Simulation summary

Q: What does hybrid DFT (HSE06) give for SnGe15 [Amm2, #38]?
A: The theoretical widest band gap in the vicinity of the Fermi level is 0.499 eV and the theoretical energy gap between occupied and unoccupied states is 0.499 eV.

Task: estimate the hybrid DFT (HSE06) result for neodymium incorporated on the lanthanum sublattice (Nd_La) in LaCoH6 [R-3m, #166] (1 in 4).
Answer: theoretical widest band gap in the vicinity of the Fermi level 3.052 eV, theoretical energy gap between occupied and unoccupied states 3.052 eV, total magnetic moment per cell 3 μB and largest single-site spin moment (m_max) 2.924 μB

Task: estimate the DD-r2SCANH result for Al2SiTe [I-42d, #122].
Answer: theoretical widest band gap in the vicinity of the Fermi level 1.738 eV and theoretical energy gap between occupied and unoccupied states 1.738 eV

Task: estimate the hybrid DFT (HSE06) result for silicon incorporated on the aluminum sublattice (Si_Al) in CaAl2Se4 [Cccm, #66] (1 in 12).
Answer: theoretical widest band gap in the vicinity of the Fermi level 2.517 eV and theoretical energy gap between occupied and unoccupied states 0.000 eV

Task: estimate the Hartree-Fock result for a neutral Ga-on-In antisite (site 1 of 4) in In2Ga2Se3Te [P3m1] (48-atom cell).
Answer: theoretical widest band gap in the vicinity of the Fermi level 6.661 eV and theoretical energy gap between occupied and unoccupied states 6.661 eV

Task: estimate the PBEsol+D3(BJ) result for selenium incorporated on the tellurium sublattice (Se_Te) (site 3 of 4) in Cd5ZnTe6 [R3, #146] (1 in 12) (remark: doubtful).
Answer: theoretical widest band gap in the vicinity of the Fermi level 0.718 eV

Q: What does PBE0 give for the neutral oxygen vacancy (V_O) (site 2 of 3) in KNaGeO3 [Pna2_1, #33] (48-atom cell)?
A: The theoretical widest band gap in the vicinity of the Fermi level is 4.491 eV and the theoretical energy gap between occupied and unoccupied states is 4.491 eV.

Task: estimate the hybrid DFT (HSE06) result for tin incorporated on the antimony sublattice (Sn_Sb) in CaZnSbH [R3m, #160] (12.5% Sn) (remark: doubtful: a missing or small moment may come from starting with too little spin, or none).
Answer: theoretical widest band gap in the vicinity of the Fermi level 0.363 eV, theoretical energy gap between occupied and unoccupied states 0.000 eV, total magnetic moment per cell 0.000 μB and largest single-site spin moment (m_max) 0.000 μB

Task: estimate the r2SCAN+rVV10 result for calcium incorporated on the rubidium sublattice (Ca_Rb) in RbGaCr2O8 [C2/m, #12] (1 in 4).
Answer: theoretical widest band gap in the vicinity of the Fermi level 2.354 eV and theoretical energy gap between occupied and unoccupied states 0.176 eV

Task: estimate the HISS result for MgHg2Te3 [Cm, #8].
Answer: theoretical widest band gap in the vicinity of the Fermi level 1.426 eV and theoretical energy gap between occupied and unoccupied states 1.426 eV

Q: What does HSE06+D3(BJ) give for oxygen incorporated on the fluorine sublattice (O_F) (site 4 of 6) in BaBi2F12 [P-1, #2] (1 in 24) (remark: doubtful: the result may have an error that comes from the set-up or the analysis)?
A: The theoretical widest band gap in the vicinity of the Fermi level is 3.478 eV.

Q: What does DFT-LDA give for the neutral sodium vacancy (V_Na) (site 1 of 3) in Na2SO3 [P-3, #147] (36-atom cell)?
A: The theoretical widest band gap in the vicinity of the Fermi level is 4.798 eV and the theoretical energy gap between occupied and unoccupied states is 0.000 eV.

Task: estimate the HISS result for the neutral zirconium vacancy (V_Zr) in a sheet of ZrS2Br2 (30-atom cell).
Answer: theoretical widest band gap in the vicinity of the Fermi level 2.551 eV and theoretical energy gap between occupied and unoccupied states 0.230 eV

Task: estimate the DFT (r2SCAN) result for RbBeCl3 [C2/m, #12].
Answer: theoretical widest band gap in the vicinity of the Fermi level 6.445 eV and theoretical energy gap between occupied and unoccupied states 6.445 eV

Q: What does DFT (PBEsol) give for bandylite (H4CuBO4Cl)?
A: The theoretical widest band gap in the vicinity of the Fermi level is 3.105 eV and the theoretical energy gap between occupied and unoccupied states is 0.237 eV.

Task: estimate the hybrid DFT (HSE06) result for BaLa2PdO5 [P4/mbm, #127].
Answer: theoretical widest band gap in the vicinity of the Fermi level 4.373 eV and theoretical energy gap between occupied and unoccupied states 4.373 eV

Task: estimate the hybrid DFT (HSE06) result for the neutral bromine vacancy (V_Br) in double perovskite Cs2NaInBr6 (30-atom cell).
Answer: theoretical widest band gap in the vicinity of the Fermi level 2.365 eV and theoretical energy gap between occupied and unoccupied states 0.000 eV

Q: What does hybrid DFT (HSE06) give for neutral silver on the copper site (Ag_Cu) (site 2 of 2) in AgCu2BiF8 [I-4, #82] (24-atom cell) (remark: doubtful)?
A: The theoretical widest band gap in the vicinity of the Fermi level is 2.139 eV.

Q: What does DFT (r2SCAN) give for NaInTiF6 [P312, #149]?
A: The theoretical widest band gap in the vicinity of the Fermi level is 2.627 eV and the theoretical energy gap between occupied and unoccupied states is 2.627 eV.

Task: estimate the DFT (r2SCAN) result for CuAlSTe [I2_12_12_1, #24].
Answer: theoretical widest band gap in the vicinity of the Fermi level 1.178 eV and theoretical energy gap between occupied and unoccupied states 1.178 eV

Q: What does hybrid DFT (HSE06) give for Ir substituting for Y in M'-YTaO4 [P2/c] (1 in 4)?
A: The theoretical widest band gap in the vicinity of the Fermi level is 3.515 eV and the theoretical energy gap between occupied and unoccupied states is 3.515 eV.
When undoped YTaO4 (P2/c) is measured, the band gap is 5.1 eV (powder, absorption edge and luminescence excitation).

Q: What does hybrid DFT (HSE06) give for the neutral aluminum self-interstitial (Al_i) in In3Al5P8 [R3m, #160] (48-atom cell)?
A: The theoretical widest band gap in the vicinity of the Fermi level is 0.853 eV and the theoretical energy gap between occupied and unoccupied states is 0.000 eV.

Task: estimate the B3PW91 result for a neutral O vacancy (site 1 of 2) in LiBC2O4F2 [Cmcm] (40-atom cell).
Answer: theoretical widest band gap in the vicinity of the Fermi level 3.922 eV and theoretical energy gap between occupied and unoccupied states 3.922 eV

Task: estimate the DFT-LDA result for silver incorporated on the aluminum sublattice (Ag_Al) in double perovskite Sr2AlTaO6 (1 in 4).
Answer: theoretical widest band gap in the vicinity of the Fermi level 2.221 eV and theoretical energy gap between occupied and unoccupied states 0.000 eV

Task: estimate the DFT (r2SCAN) result for cubic GaSb.
Answer: theoretical widest band gap in the vicinity of the Fermi level 0.473 eV and theoretical energy gap between occupied and unoccupied states 0.473 eV
Experiment gives it a band gap of 0.7 eV (sphalerite).

Q: What does r2SCAN+D3(BJ) give for InGaO3 II?
A: The theoretical widest band gap in the vicinity of the Fermi level is 2.278 eV and the theoretical energy gap between occupied and unoccupied states is 2.278 eV.
Experimentally, InGaO3 (β-Ga2O3 type, C2/m) has a band gap of 3.3 eV (approximate).

Q: What does PBE0 give for Sb2STe2 [P-1, #2]?
A: The theoretical widest band gap in the vicinity of the Fermi level is 1.017 eV and the theoretical energy gap between occupied and unoccupied states is 1.017 eV.

Task: estimate the hybrid DFT (HSE06) result for Li3BrI2 [Imm2].
Answer: theoretical widest band gap in the vicinity of the Fermi level 5.262 eV and theoretical energy gap between occupied and unoccupied states 5.262 eV

Task: estimate the hybrid DFT (HSE06) result for a neutral Sb interstitial in Ra2MgSb2 [Ibam] (30-atom cell) (remark: doubtful: the moment doesn't fit the electron count, so bands are partly filled on this k-mesh).
Answer: theoretical widest band gap in the vicinity of the Fermi level 0.281 eV, theoretical energy gap between occupied and unoccupied states 0.000 eV, total magnetic moment per cell 0.500 μB and largest single-site spin moment (m_max) 0.108 μB

Task: estimate the DFT-LDA result for the neutral fluorine vacancy (V_F) (site 2 of 3) in Li2MoOF5 [Cm, #8] (27-atom cell).
Answer: theoretical widest band gap in the vicinity of the Fermi level 3.291 eV and theoretical energy gap between occupied and unoccupied states 0.255 eV

Q: What does DFT (r2SCAN) give for cobalt incorporated on the germanium sublattice (Co_Ge) in GeSe2 [I-42d, #122] (1 in 10)?
A: The theoretical widest band gap in the vicinity of the Fermi level is 0.323 eV and the theoretical energy gap between occupied and unoccupied states is 0.254 eV.
Measurements on undoped GeSe2 (amorphous) find an optical gap of 2.2 eV (optical absorption).

Q: What does rev-vdW-DF2 give for hexagonal MoTe2?
A: The theoretical widest band gap in the vicinity of the Fermi level is 0.699 eV and the theoretical energy gap between occupied and unoccupied states is 0.699 eV.
In the lab, MoTe2 (P63/mmc) shows a band gap of 1.0 eV (2H, bulk, indirect).